Formula, Space group, Case, Method, Remark, Result, measured
trigonal intermetallic Pd9Cd2In, P-3m1, -, optPBE-vdW, -, cell volume per atom 16.6 Å3/atom, -
CdHgZn2Se4, P-42m, +4.5% shear strain between [110] and [001], DFT (r2SCAN), -, total energy per atom referenced to zero strain 4.624 meV atom⁻¹; tangential stress 1.279 GPa, -
Cs2PbCl6, P-3m1, -, mBEEF, doubtful, directionally averaged hole effective mass (harmonic mean) 3.198 m0, -
tetragonal ZnTl2Se4 (zinc thallium selenide), I-4, -, PET-OMAD-S (machine-learned potential), -, formation energy from the elements -0.29 eV/atom, -
tetragonal Zr2Sb2S, I4/mmm, -, PET-MAD-S 1.6 (machine-learned potential), doubtful: it relaxed to a cell whose proportions differ from the given one's by over 8%, min. optical phonon freq. at Γ (imag. as negative) 55.56 1/cm, -
rhombohedral Pb4SSeTe2, R3m, at 3 gigapascals, DFT (r2SCAN), -, calculated minimum vertical band gap 0.703 eV, -
cubic intermetallic MgNbZnNi, F-43m, -, DFT (LDA), without LO-TO splitting, highest phonon wavenumber at q = 0 (without LO–TO splitting) 306 1/cm, -
cubic Sr6ZrO8 (strontium zirconium oxide), Fm-3m, [111] axis strained uniaxially by +4.5%, DFT (r2SCAN), -, static εr 15.4, -
matlockite-type PbFI, -, -, DFT-PBEsol, -, formation energy from the elements -1.59 eV/atom, -
monoclinic PrGaSe2 (praseodymium gallium selenide), Pm, -, HISS, -, highest spin magnetic moment among all atomic sites 1.995 μ_B, -
omega-phase Ti, -, -, DFT (r2SCAN), -, lattice parameter along the a axis 4.568 Å; c lattice constant 2.825 Å; density 4.672 g/cm^3; mean nearest-neighbour distance 2.700 Å; shortest Ti nearest-neighbour distance 2.637 Å; maximum distance from Ti to its first-shell neighbors 2.992 Å, "a = 4.62, c = 2.829 Å (300 K, X-ray diffraction); Ti (P63/mmc): density 4.5 g/cm³ (298 K)"
orthorhombic intermetallic Mg2CdPd3Zn2, Immm, -, hybrid DFT (HSE06), without LO-TO splitting, highest phonon wavenumber at q = 0 (without LO–TO splitting) 261 1/cm, -
rhombohedral Cd2Pb2ZnSe5 (cadmium lead zinc selenide), R3m, -, DFT-PBEsol, without LO-TO splitting, highest phonon wavenumber at q = 0 (without LO–TO splitting) 205 1/cm, -
trigonal TiSnS4 (titanium tin sulfide), P-3m1, +2.25% equibiaxial strain in (0001), r2SCAN+D3(BJ), -, total energy per atom referenced to zero strain 10.73 meV atom⁻¹; mean in-plane stress (negative in compression) 3.564 GPa, -
Co4Ga3Ge, P4/mmm, +0.5% uniaxial strain along [110], DFT (r2SCAN), -, cell volume per atom 11.7 Å3/atom, -
monoclinic ZrSrSi2O7, C2, -1% equibiaxial strain in (001), rigid-ion Morse (force field), -, cell volume per atom 13.0 Å3/atom, "unstrained ZrSrSi2O7 (P21/c): volume 13.28 Å³/atom (295 K, diffraction)"
Ga3Al4P6Sb, R3m, -, DFT (r2SCAN), -, cell volume per atom 21.5 Å3/atom, -
rhombohedral MgZn2In2O6 (magnesium zinc indium oxide), R3m, "(11-20) plane strained biaxially by +2%, remaining dimensions unchanged", hybrid DFT (HSE06), -, calculated minimum vertical band gap 2.567 eV, -
tetragonal KNa3Te2 (potassium sodium telluride), P-4m2, at the lattice parameters of KNa3Se2, HLE16, -, calculated minimum vertical band gap 4.125 eV, -
rhombohedral Cd3ZnSe4 (cadmium zinc selenide), R3m, -, DFT (r2SCAN), without LO-TO splitting, highest phonon wavenumber at q = 0 (without LO–TO splitting) 222 1/cm, -
orthorhombic SnLi2GeTe4, Fmm2, -, PET-OMat-S (machine-learned potential), -, min. optical phonon freq. at Γ (imag. as negative) 53.61 1/cm, -
Ta3In, P63/mmc, -, HSE03, -, cell volume per atom 18.9 Å3/atom, -
tetragonal intermetallic MgMoPt6, P4/mmm, -, DFT (r2SCAN), -, phonon resistivity ρph perpendicular to c at room temperature 24.41 μΩ·cm; phonon resistivity ρph parallel to c at room temperature 59.93 μΩ·cm; λ 0.294; 300 K electron mean free path 5.875 nm, -
HfZr3Cu2, P4mm, -, rev-vdW-DF2, -, D(E) averaged from about 0.2 eV below to about 0.2 eV above EF 0.605 states/eV per atom, -
hexagonal Zn2K2AsSb, P-6m2, -, GAM, -, incompressibility 22 GPa, -
tetragonal Ga3AlN4 (gallium aluminum nitride), I-42m, +2.4% equibiaxial strain in (001), DFT (r2SCAN), -, total energy per atom referenced to zero strain 10.32 meV atom⁻¹; mean in-plane stress (negative in compression) 6.123 GPa, -
tetragonal In2ZnSiN4, I-42m, at the lattice parameters of ZnIn2GeN4, PBE0, -, calculated minimum vertical band gap 2.769 eV, -
orthorhombic InGa2AsSb2, Imm2, -, hybrid DFT (HSE06), -, calculated band-gap energy 0.31 eV, -
monoclinic GaPS2Se2, C2, -, DFT-PBEsol, without LO-TO splitting, highest phonon wavenumber at q = 0 (without LO–TO splitting) 525 1/cm, -
Ga2NP, P3m1, -, PET-OMat-S+D3(BJ) (machine-learned potential), -, min. optical phonon freq. at Γ (imag. as negative) 59.33 1/cm, -
monoclinic GaInB2N3Sb, Cm, -, DFT-PBEsol, -, min. optical phonon freq. at Γ (imag. as negative) 29.98 1/cm, -
triclinic InFeCl6 (indium iron chloride), P-1, -, DFT-PBEsol, doubtful, effective mass of electrons 2.06 m0, -